Simulation summary

The (11-20) surface of Ga1 In1 Te2 (R-3m, no. 166) (film 8.6 angstroms in thickness) was studied in GGA-PBE, where its electron affinity equals 4.83 eV.

Cd substituting for Ga in GaAlP2 (Pmn21) (under +1.5% of biaxial strain in the (001) plane, 25% Cd) was studied in GGA-PBEsol, where its a equals 3.916 Å, its cell length b equals 7.831 Å, its c-axis length equals 5.477 Å, its avg. dopant–NN distance (4 neighbors) equals 2.506 Å and its atomic volume change ΔΩ/Ω0 equals 1.956 %.

wurtz-stannite MgCu2SiSe4 was studied in GGA-PBEsol, where its a equals 7.939 Å, its cell length b equals 6.731 Å, its c-axis length equals 6.478 Å, its volumetric mass density equals 4.752 g/cm^3, its ⟨dNN⟩ equals 2.355 Å and its mean separation ⟨d⟩ between magnesium and its 4 closest neighbors equals 2.590 Å. Experimentally, it has a = 7.953, b = 6.797, c = 6.507 Å (293 K, diffraction, on the paper's own axes) and a density of 4.676 g/cm³ (orthorhombic, single crystal, calculated from X-ray cell).

Within DFT-LDA, a (111) slab of Fe3 Ga1 (~8 Å thick, outermost Fe replaced by Mn) is found to have a work function of 4.54 eV.

The (110) surface of In (Im-3m) (10.5 Å film) was studied in GGA-PBEsol, where its work function equals 3.80 eV. As measured, In (I4/mmm) has a work function of 4.1 eV.

Cu1 Ni2 O4 (Fd-3m, no. 227) was studied in GGA-PBE, where its volume per atom equals 9.9 Å3/atom.

Within GGA-PBE, Si substituting for Al in AlTaO4 (Cmmm) (1 in 4) is found to have a net spin magnetization integrated over the cell of 1 μB and a maximum local spin moment of 0.469 μB.

The (11-20) surface of Cs2BrCl (R-3m) (5.0 Å film) was studied in HSE06@PBE, where its calculated E_gap equals 5.27 eV.

An isolated sheet of Br1 Cl3 In4 was studied in rSCAN, where its IP equals 5.28 eV.

Within GGA-PBEsol, the (11-20) surface of B1 Ga1 P2 (P3m1, no. 156) (film 5.2 angstroms in thickness) is found to have an electron affinity of 5.30 eV.

Within rev-vdW-DF2, a sheet of NbW2S5Se (Cm) (1 layer) (remark: doubtful) is found to have a work function of 5.93 eV.

The (11-20) surface of hexagonal close-packed Re (film 9.7 angstroms in thickness) was studied in EAM (force field), where its surface energy per unit area equals 2.94 J m-2.

The (111) surface of Cs2 I6 Sn1 (Fm-3m, no. 225) (film 6.7 angstroms in thickness) was studied in r²SCAN, where its IP equals 5.94 eV. Experimentally, Cs2 I6 Sn1 (Fm-3m) has an ionisation energy of 5.94 eV (powder, 300 K, UPS).

Substitutional Nb on the Zr site in Ba2 O6 Sn1 Zr1 (Fm-3m, no. 225) (site fraction 1/4) was studied in RPBE (remark: doubtful: the moment doesn't fit the electron count, so bands are partly filled on this k-mesh), where its calculated widest DOS gap near the Fermi level EF equals 3.280 eV and its calculated E_LUMO − E_HOMO equals 0.000 eV. When undoped BaZr0.5Sn0.5O3 (alloy, Pm-3m) is measured, the band gap is 4.2 eV (UV-vis diffuse reflectance at room temperature).

Substitutional Mo on the Ti site in Al1 C1 Nb1 Ti1 (P-3m1, no. 164) (site fraction 1/8) was studied in LAK (remark: doubtful: it includes the strain energy of another functional's geometry), where its energy of substitution equals 0.77 eV.

Neutral Te on the S site (next to 4 Cd) in Cd3 S2 Te4 Zn3 (P3m1, no. 156) (periodic cell with 36 atoms) was studied in GGA-PBEsol, where its average outward displacement of the defect's nearest neighbors equals 0.220 Å and its maximum host-atom displacement equals 0.311 Å.

Within PET-MAD-S 1.6 (machine-learned potential), substitutional Pb on the In site in Al1 Ga1 In1 Sb3 (P3m1, no. 156) (+1% biaxial strain in the (0001) plane (indexed on the ordered cell), 1 in 4) is found to have an energy of substitution of 0.79 eV.

The (010) surface of In2ScAlN4 (Cm) (3.4 Å film) was studied in HSEsol, where its calculated E_gap equals 2.64 eV.

Within HSE, the (11-20) surface of Mg4 S2 Se1 Te1 (P3m1, no. 156) (film 10.5 angstroms in thickness) is found to have an IP of 6.13 eV.

The (11-20) surface of Ba1 Hf1 N2 (R3m, no. 160) (film 7.3 angstroms in thickness) was studied in optB88-vdW, where its surface energy per unit area equals 1.01 J m-2.

Within r²SCAN, beta-HfNI is found to have a directionally averaged hole effective mass (harmonic mean) of 0.543 m0.

Within GGA-PBEsol, the (100) surface of Pd1 Pt1 Si1 (I-4m2, no. 119) (film 8.0 angstroms in thickness) (remark: doubtful) is found to have a surface energy per unit area of 1.53 J m-2.

Within HSE06@PBE, the (010) surface of Mg1 O2 Zn1 (C2/m, no. 12) (film 6.1 angstroms in thickness) is found to have an IP of 6.35 eV.

A neutral H interstitial in InHF2 (P4/mmm) (32-atom cell) was studied in GGA-PBE, where its net spin magnetization integrated over the cell equals 1 μB.

Within RPBE, Co1 Nb3 S6 (P6_322, no. 182) is found to have a D(E) averaged from about 0.4 eV below to about 0.4 eV above EF of 0.474 states/eV per atom.

Within MACE-MPA-0 (machine-learned potential), the (100) surface of C1 Fe2 Si1 Th1 (Cmcm, no. 63) (film 5.8 angstroms in thickness) is found to have a surface energy per unit area of 1.88 J m-2.

The (10-10) surface of wurtzite AlSb (P6_3mc, no. 186) (film 15.1 angstroms in thickness) was studied in HSE06@PBE, where its electron affinity equals 3.62 eV. In the lab, AlSb (zincblende, F-43m) shows an electron affinity of 3.64 eV (300 K).

The (11-20) surface of Al1 In2 P3 (P3m1, no. 156) (film 8.1 angstroms in thickness) was studied in HSE06@PBE, where its calculated E_gap equals 2.06 eV.

The (001) surface of Cl1 In1 (Cmcm, no. 63) (film 9.0 angstroms in thickness) was studied in HSE06@PBE, where its calculated minimum vertical band gap equals 2.664 eV.

Within GGA-PBEsol, Pt5 Rh3 (I4/mmm, no. 139) is found to have a volume per atom of 14.4 Å3/atom.

An isolated sheet of Se3 Te1 Ti1 W1 was studied in MACE-MPA-0 (machine-learned potential), where its mixing enthalpy ΔH_mix with respect to WTiTe4 and WTiSe4 in the same 2D structure equals -16.14 meV per atom.

Within PBE+D3(BJ), a neutral vacancy on the As sublattice in Al3 As2 Sb1 (I-4m2, no. 119) (54-atom cell, chemical potentials of the pure elements) (remark: doubtful: it includes the strain energy of another functional's geometry) is found to have a formation energy E_f of 3.87 eV.